Computed values

1. yttrium orthoniobate (Cmmm, no. 65): HSE06@PBE computed bandgap 4.30 eV [experimental value: YNbO4 (monoclinic fergusonite, C2/c): band gap = 4.55 eV (powder, UV-vis diffuse reflectance)]